Simulation summary

VCo₃ [P6₃/mmc, no. 194]
functional: BEEF-vdW
volume per atom: 11 Å³ per atom
experimental value: VCo3 (P6/mmm): volume 11.21 Å³/atom (diffraction)

KPb₂Cl₅ [P2₁/c, no. 14]
functional: PBE
remark: it relaxed far from the starting structure
E_f: -1.4 eV per atom

Ba₂YCu₃O₇ [Pmmm, no. 47]
functional: BLYP
elastic stiffness constant C33: 98.4 GPa
elastic stiffness constant C44: 42.4 GPa
elastic stiffness constant C66: 75.7 GPa

KIO4 [I41/a]
functional: HSE06+D3
εs: 6
experimental value: static permittivity 5.09 (scheelite structure, polycrystal, 298 K)